Ga4Cd in C2/m, monoclinic was studied in HSE06, where its density of states within about 0.2 eV of the Fermi energy equals 0.297 states/eV per atom.

LiRuIn2 in Fm-3m was studied in LDA, where its density of states within about 0.2 eV of the Fermi energy equals 0.495 states/eV per atom and its average Fermi velocity equals 6.457 10⁵ m/s.

Within AM05, CaCu2GaSi in I4mm (on the lattice of CaRh2GaSi) is found to have a density of states within about 0.2 eV of the Fermi energy of 0.421 states/eV per atom.

Ti2NbSi3 in P-6m2, hexagonal was studied in PBEsol, where its density of states within about 0.2 eV of the Fermi energy equals 0.527 states/eV per atom, its orientationally averaged unscreened plasma frequency equals 5.362 eV, its unscreened plasma energy in the basal plane equals 6.301 eV, its c-axis Drude plasma frequency equals 2.613 eV, its mean ρ0 × λ over crystal directions equals 10.77 10⁻¹⁶ Ω m² and its resistivity–mean free path product in the basal plane equals 7.862 10⁻¹⁶ Ω m².

Within vdW-DF2, Y2Ni6B in Fm-3m, cubic is found to have a density of states within about 0.2 eV of the Fermi energy of 0.707 states/eV per atom.

Within PBEsol, TaSb4 in C2/c, monoclinic is found to have a density of states within about 0.2 eV of the Fermi energy of 0.461 states/eV per atom.

RhPt2Al4 in R-3m, rhombohedral was studied in optPBE-vdW, where its density of states within about 0.2 eV of the Fermi energy equals 0.171 states/eV per atom.

Within MS-B86bl, CaPtPb2O6 in Cmmm, orthorhombic (+1.5% uniaxial strain parallel to [100]) (remark: doubtful: the average over energy may be far from the value at the Fermi level itself, and can even change the other way) is found to have a density of states within about 0.2 eV of the Fermi energy of 0.317 states/eV per atom.

NbIrAl2 in P4/mmm, tetragonal was studied in LDA, where its density of states within about 0.2 eV of the Fermi energy equals 0.282 states/eV per atom, its average Fermi velocity equals 6.278 10⁵ m/s, its polycrystalline shear modulus in the Voigt-Reuss-Hill approximation equals 97.97 GPa, its VRH Young's modulus equals 252.0 GPa, its second-order elastic constant C11 equals 357.8 GPa and its second-order elastic constant C12 equals 108.0 GPa.

MgNi3S4 in P-43m (+4.5% shear strain between [001] and [110]) was studied in PBEsol, where its density of states within about 0.2 eV of the Fermi energy equals 0.825 states/eV per atom, its E(ε) − E(0) equals 2.266 meV per atom and its shear stress component equals 0.965 GPa.

V3Mo2 in R-3m, rhombohedral was studied in PBEsol, where its density of states within about 0.2 eV of the Fermi energy equals 0.859 states/eV per atom, its polycrystalline shear modulus in the Voigt-Reuss-Hill approximation equals 76.07 GPa, its VRH Young's modulus equals 205.6 GPa, its second-order elastic constant C11 equals 330.3 GPa, its second-order elastic constant C12 equals 175.9 GPa and its second-order elastic constant C13 equals 193.4 GPa.

RuPdNi2Ge2 in P4mm, tetragonal was studied in r2SCAN+rVV10, where its density of states within about 0.2 eV of the Fermi energy equals 0.673 states/eV per atom.

Within r2SCAN+rVV10, NiAsTe in Pmn21 is found to have a density of states within about 0.2 eV of the Fermi energy of 0.504 states/eV per atom.

Within TM, Hf3S2Se2Te2 in P3m1, trigonal ((0001) in-plane biaxial strain of -2.25%, no out-of-plane cell relaxation) is found to have a density of states within about 0.2 eV of the Fermi energy of 0.235 states/eV per atom.

Measurements on unstrained Co (P63/mmc) find an ordered moment of 1.71 μB (powder, for Co). Within r2SCAN, hcp Co ([1-100], [0001] shear strain component = +1.5%) is found to have a density of states within about 0.2 eV of the Fermi energy of 0.777 states/eV per atom, an average Fermi velocity of 3.603 10⁵ m/s, a spin polarisation near the Fermi level of -68.07 %, a largest local spin magnetic moment μ_spin of 1.822 μ_B, an E(ε) − E(0) of 0.601 meV per atom and a shear stress component of 1.282 GPa.

Within LDA (VWN), Ta2V2WFe in P4mm, tetragonal is found to have a density of states within about 0.2 eV of the Fermi energy of 0.734 states/eV per atom, a spin polarisation near the Fermi level of 10.33 % and a largest local spin magnetic moment μ_spin of 0.653 μ_B.